thortveitite-type Cd2As2O7: theory against experiment

Volume
- expt.: 13.55 Å³/atom (293 K, diffraction)
- calculated, PBEsol: 13.88 Å³/atom
- calculated, r²SCAN: 13.76 Å³/atom
- calculated, HSE06: 13.86 Å³/atom
- calculated, PET-MAD-S 1.6 (machine-learned potential): 13.73 Å³/atom
- calculated, MACE-MPA-0+D3(BJ) (machine-learned potential): 14.18 Å³/atom
- calculated, PBE0: 13.84 Å³/atom
- calculated, r2SCANh: 13.66 Å³/atom
- calculated, PBE+D3: 14.27 Å³/atom
- calculated, LDA: 13.38 Å³/atom
- calculated, r2SCAN+rVV10: 13.6 Å³/atom
- calculated, SevenNet-0 (machine-learned potential): 14.53 Å³/atom
- calculated, PBE: 14.42 Å³/atom
- calculated, MACE-MPA-0 (machine-learned potential): 14.53 Å³/atom
- calculated, CHGNet 0.3.0 (machine-learned potential): 14.48 Å³/atom